Calculated properties

Calculations on GaAl$_2$P$_2$As [Imm2, No. 44] ([001], [100] shear strain component = +1.5%) with r2SCAN meta-GGA (remark: without LO-TO splitting) yield a top zone-centre optical mode of 441 cm^-1.

With optB88-vdW, we obtain for Li2SnWO6 [R3] (remark: doubtful: it includes the strain energy of another functional's geometry) a formation energy from the elements of -2.3 eV per atom.

Calculations on the indium gallium aluminum antimonide In$_3$GaAlSb$_5$ [Cm, No. 8] (biaxial ε$_∥$ = +3%, (100) plane) with PET-OMat-S+D3(BJ) (machine-learned potential) yield a mean atomic volume of 34 Å³ per atom.

With HSE06 hybrid DFT, we obtain for a sheet of WMoO6 (+1.5% uniaxial strain along a shortest lattice vector, other dimensions held) a calculated minimum direct band gap of 3.444 eV.

With DFT (PBEsol), we obtain for the gold indium antimonide Au$_3$InSb [P2/m, No. 10] (uniaxial [001] strain of +3%) a lattice parameter along the a axis of 5.879 angstrom, a lattice constant b of 4.668 angstrom, a lattice parameter c of 7.882 angstrom, a crystal density of 12.71 g/cm3, a mean distance to the closest neighbouring atom of 2.765 angstrom and a minimum first-shell distance around In of 2.724 angstrom.

With r²SCAN+D3(BJ), we obtain for Sn3S5Se [P3m1] a formation energy from the elements of -0.6 eV per atom.

With DFT-LDA, we obtain for the hafnium titanium germanide HfTiGe$_2$ [Pmma, No. 51] a density of states within about 0.2 eV of the Fermi energy of 0.487 states/eV per atom.

With DFT (PBEsol), we obtain for θ-tantalum(III) nitride (uniaxial [0001] strain of +3.6%) a lowest Γ-point phonon frequency excluding acoustic modes (imaginary reported as negative) of 490.5 cm^-1.

With DFT-LDA, we obtain for Ni2CN [P4/mmm] (on the lattice of V2CN) a magnetization M of 0.0 μ_B/atom.

With DFT-LDA, we obtain for TiSi5N8 [I-4] (remark: without LO-TO splitting) a top zone-centre optical mode of 938 cm^-1.

Calculations on Ge$_3$C [P$\bar{4}$m2, No. 115] with revPBE yield a formation energy from the elements of 0.6 eV per atom.

With MACE-MPA-0+D3(BJ) (machine-learned potential), we obtain for the cesium tantalum niobium oxide Cs$_3$TaNb$_2$O$_9$ [P4mm, No. 99] a K$_0$ of 63 GPa.

With DFT-LDA, we obtain for WMoSe2Te2 [P3m1] (+2.25% biaxial strain in the (0001) plane, other dimensions held) a harmonic mean of the directional hole effective masses of 0.917 m_e.

Calculations on the copper aluminum chromium sulfide CuAlCr$_2$S$_6$ [R3, No. 146] with MACE-MPA-0 (machine-learned potential) yield a K$_0$ of 61 GPa.

Calculations on NiAs-type titanium monoarsenide (biaxial ε$_∥$ = +0.8%, (0001) plane) with PET-MAD-S 1.6 (machine-learned potential) yield an E$_{strained}$ − E$_{unstrained}$ of 1.472 meV per atom and an average of the two in-plane principal stresses (tension taken as positive) of 1.676 GPa.

Calculations on As$_2$O$_5$ (arsenic anhydride) [Fdd2, No. 43] (biaxial ε$_∥$ = +1.2%, (100) plane) with DFT (PBEsol) yield an E$_{strained}$ − E$_{unstrained}$ of 0.305 meV per atom and an average of the two in-plane principal stresses (tension taken as positive) of 0.501 GPa.

Calculations on Ga$_6$N$_5$P [P$\bar{6}$m2, No. 187] with DFT-LDA yield a calculated VBM–CBM gap of 0.3 eV.

Calculations on In$_4$PAsSb$_2$ [R3m, No. 160] with PET-MAD-S 1.6 (machine-learned potential) (remark: without LO-TO splitting) yield a top zone-centre optical mode of 302 cm^-1.

Calculations on CoCu intermetallic [Cmmm, No. 65] (at a pressure of 10 GPa) with r²SCAN+rVV10 yield a density of states within about 0.2 eV of the Fermi energy of 0.667 states/eV per atom, an average Fermi velocity of 4.330 10⁵ m/s, a spin polarization near E$_F$ of -59.48 % and a largest local magnetic moment (spin contribution) of 1.815 μ_B.

With r2SCAN meta-GGA, we obtain for HfOs intermetallic [Pm$\bar{3}$m, No. 221] (biaxial ε$_∥$ = +2%, (111) plane) a density of states within about 0.2 eV of the Fermi energy of 0.126 states/eV per atom.

Calculations on the tantalum molybdenum sulfide Ta$_4$MoS$_8$ [P$\bar{3}$m1, No. 164] with DFT (PBE) yield a density of states within about 0.4 eV of the Fermi energy of 0.478 states/eV per atom.

With DFT (PBEsol), we obtain for Al$_2$PSb [P$\bar{4}$m2, No. 115] a Hill-averaged shear modulus G$_H$ of 36.00 GPa, a VRH-averaged elastic modulus E of 91.70 GPa, an elastic constant C$_{11}$ of 123.9 GPa, an elastic constant C$_{12}$ of 28.89 GPa and an elastic constant C$_{13}$ of 50.62 GPa.

Calculations on Li$_4$AsH [I4$_1$/a, No. 88] (under uniaxial strain of -2.25% in the [001] direction, other dimensions fixed) with DFT (PBEsol) (remark: without LO-TO splitting) yield a top zone-centre optical mode of 957 cm^-1.

With HSE06@PBE, we obtain for MgZn3O4 [Cc] (-1% biaxial strain in the (001) plane) a calculated VBM–CBM gap of 3.2 eV. When MgZn3O4 (alloy, P63mc) is measured, the band gap is 3.83 eV (film, optical absorption).

Calculations on WTaSe$_2$Te$_2$ [P3m1, No. 156] (at a pressure of 8 GPa) with rev-vdW-DF2 yield a mean atomic volume of 21 Å³ per atom.

Calculations on SnF2 [P41212] (+2% biaxial strain in the (110) plane, other dimensions held) with DFT (PBE) yield a static k value of 13.

With HSE06 hybrid DFT, we obtain for wurtzite CdSe [P63mc] a calculated minimum direct band gap of 1.242 eV. When it is measured, the band gap is 1.74 eV (α, 298 K).

With DFT (PBE), we obtain for Hf$_2$Nb$_3$SiCN$_3$ [Imm2, No. 44] a density of states within about 0.2 eV of the Fermi energy of 0.498 states/eV per atom.

Calculations on high tridymite (silicon(IV) oxide) ([1$\bar{1}$00], [11$\bar{2}$0] shear strain component = +3%) with revPBE+D3(BJ) yield a calculated VBM–CBM gap of 6.3 eV. Measurements on unstrained SiO2 (phase not stated) find a band gap of 9.0 eV (indirect).

Calculations on HfSn3S8 [R-3m] (+1.5% biaxial strain in the (0001) plane) with DFT (PBEsol) yield a calculated minimum direct band gap of 0.692 eV.

Calculations on CsCl-type RuSi [Pm-3m] (+1.5% biaxial strain in the (110) plane) with PW91 yield a density of states within about 0.2 eV of the Fermi energy of 0.134 states/eV per atom, an E$_{strained}$ − E$_{unstrained}$ of 6.092 meV per atom and an average of the two in-plane principal stresses (tension taken as positive) of 5.280 GPa.

Calculations on Mg2CdZnO4 [Pm] (-0.8% biaxial strain in the (001) plane) with revPBE+D3(BJ) yield an electron effective mass of 0.26 m_e.